TiCrRu5Ir (space group Amm2), at 16 GPa | DFT-r2SCAN | volume: 13.0 Å³/atom
Cs₃Au₂Cl (space group Immm) | DFT-HSE06 | computed smallest direct gap: 3.173 eV
HfTiPd (space group P4/nmm), at the lattice parameters of HfTiCu | r²SCAN+SOC | density of states within about 0.2 eV of the Fermi level: 0.738 states/eV per atom
NiSi (space group Pmmn), +1.5% shear strain between [010] and [100] | DFT (LDA) (remark: without LO-TO splitting) | top optical phonon: 433 cm-1; vs experiment: NiSi (Pnma): highest zone-centre phonon 398 cm⁻¹ (film, Raman scattering at room temperature)